Calculated properties

| compound | space group | system | theory | calculated band gap [eV] | experiment |
|---|---|---|---|---|---|
| MgAgAs-type ScAuSn | - | P = 1 GPa | HSEsol | 0.33 | - |
| rock-salt ScN | Fm-3m | - | SCAN | 0.32 | band gap = 1.2 eV (rock salt, ARPES) |